Task: estimate the r2SCAN meta-GGA result for Sc4C2SbTe in P-6m2.
Answer: shear modulus 62.9 GPa, Young's modulus 158 GPa, Poisson ratio 0.25, density 5.19 g/cm³, hydrostatic bulk modulus 106 GPa and universal anisotropy index 0.01

Q: What does r2SCAN+rVV10 give for YSeCl in Pmmn?
A: The hole density of states mass is 1.5 m_e, the effective density of valence states at 300 K is 4.6e+19 per cm³ and the distance to the next valence band is 0.13 eV.

Task: estimate the r2SCAN meta-GGA result for LaAg3Ga3 in P2_1/m.
Answer: interband ε2 (3 eV) 13 and interband ε2 (5 eV) 6.3

Q: What does r2SCAN+rVV10 give for Ga5As3Te3 in Pmm2?
A: The nearest neighbours (Ga–As) is 2.44 Å and the nearest neighbours (Ga–Te) is 2.57 Å.

Q: What does r2SCAN+rVV10 give for KLiTeI6 in P312?
A: The mean electron mass is 1.10 electron masses.

Q: What does r2SCAN+rVV10 give for C10H16CuIN4S2 in C2/c?
A: The hole mass (at 3° from the normal to the bc plane) is 1.8 m_e, the hole mass (along b) is 2.1 m_e and the hole mass (at 3° from c) is 8.6 m_e.

Task: estimate the r2SCAN meta-GGA result for RbCu3Sc2S5 in Cmcm.
Answer: r2SCAN gap without the coupling 1.29 eV

Task: estimate the r2SCAN meta-GGA result for Ga2SeS2 in Cc.
Answer: bulk modulus 35 GPa

Task: estimate the r2SCAN+U+rVV10 result for Rb3Tl3CrCl8 in C2/m.
Answer: net moment 0.27 μB per atom

Q: What does r2SCAN meta-GGA give for Sc4NiIn12 in Im-3m?
A: The mean Bader charge (Sc) is 1.39 e, the mean Bader charge (Ni) is -0.55 e and the mean Bader charge (In) is -0.42 e.

Task: estimate the r2SCAN meta-GGA result for ZrAu6Zn5 in Cmmm.
Answer: plasma frequency 5.21 eV, rms Fermi velocity 7.89 ×10⁵ m/s, resistivity times mean free path 15.0 ×10⁻¹⁶ Ω m², lowest plasma frequency 3.97 eV, highest plasma frequency 5.74 eV and resistivity times mean free path along best axis 12.1 ×10⁻¹⁶ Ω m²

Q: What does r2SCAN meta-GGA give for Ba2RhPt3Ga4 in P-4m2?
A: The electrons per atom (filled shells, Ga 4s) is 1.4, the band centre from the Fermi level (filled shells, Ga 4s) is -6.45 eV, the electrons per atom (filled shells, Ga 4p) is 2.2 and the band centre from the Fermi level (filled shells, Ga 4p) is -3.27 eV.

Q: What does r2SCAN meta-GGA give for Zr2N in P-3m1?
A: The interband ε2 (3 eV) is 11 and the interband ε2 (5 eV) is 8.4.

Task: estimate the r2SCAN+rVV10 result for C20H11Br2NO2 in P-1.
Answer: electrons per atom (filled shells, N 2p) 3.5, band centre from the valence band top (filled shells, N 2p) -3.55 eV, electrons per atom (filled shells, Br 4p) 5.0 and band centre from the valence band top (filled shells, Br 4p) -2.95 eV

Q: What does r2SCAN meta-GGA give for Fe2CoAuN in P4/mmm?
A: The interband ε2 (0.5 eV) is 42, the interband ε2 (0.75 eV) is 24, the interband ε2 (1 eV) is 26, the interband ε2 (1.25 eV) is 22, the interband ε2 (1.5 eV) is 20 and the interband ε2 (2 eV) is 17.

Q: What does r2SCAN meta-GGA give for Sc2Mg6Zr in P6/mmm?
A: The states at the Fermi level is 0.90 per eV per atom.

Q: What does r2SCAN meta-GGA give for Ca3Cu3Ga in C2/m?
A: The mean Bader basin volume (Ca) is 15.7 Å³, the mean Bader basin volume (Cu) is 27.8 Å³ and the mean Bader basin volume (Ga) is 23.0 Å³.

Task: estimate the r2SCAN+rVV10 result for RbTlGeSeS2 in C2/m.
Answer: mean electron mass 1.20 electron masses

Experimentally, CaAl2S4 (Fddd) has a band gap of 4.83 eV (single crystal, 13 K, optical absorption).
Task: estimate the HSE06 hybrid DFT result for CaAl2S4 in Cccm.
Answer: calculated band gap 4.84 eV

Task: estimate the r2SCAN+rVV10 shifted to the HSE06 gap result for C10H10N2O6 in P2_1/c.
Answer: refractive index at long wavelengths 1.82, electronic permittivity 3.31, refractive index at 589 nm 1.91, birefringence at long wavelengths 0.589, birefringence at 589 nm 0.729 and onset of direct absorption at 1 per μm 2.75 eV

Q: What does r2SCAN meta-GGA give for Ba2In3Ga4Sn in P-4m2?
A: The unscreened plasma energy of free electrons is 4.88 eV, the least unscreened plasma energy over polarisations is 2.11 eV, the lowest plasmon is 11.28 eV, the plasmonic quality −ε1/ε2 at 633 nm is 0.05, the sunlight absorbed by an opaque piece is 37 % and the daylight through a 10 nm film is 17 %.

Task: estimate the r2SCAN+U result for YAg2CuF8 in P-1.
Answer: states at the Fermi level per eV per atom of its element (Ag 4d) 1.33, states at the Fermi level per eV per atom of its element (Y 4d) 0.019, states at the Fermi level per eV per atom of its element (Cu 3d) 0.018 and states at the Fermi level per eV per atom of its element (F 2p) 0.14

Task: estimate the r2SCAN meta-GGA result for Co4NiPt in Pmmm.
Answer: states at the Fermi level 0.94 per eV per atom

Task: estimate the r2SCAN meta-GGA result for TiNb4C4 in I4/m.
Answer: shear modulus 152 GPa, Young's modulus 375 GPa, Poisson ratio 0.23, density 7.03 g/cm³, hydrostatic bulk modulus 232 GPa and universal anisotropy index 0.13